First-principles data

compound  symmetry  system  lab value  method  computed minimum vertical band gap [eV]
WSSe  P3m1, no. 156  free-standing 2D crystal, 1L nanosheet  WSSe (alloy, P63/mmc): optical gap 1.77 eV (1 layer, micro-photoluminescence peak)  r2SCAN+D3(BJ)  1.844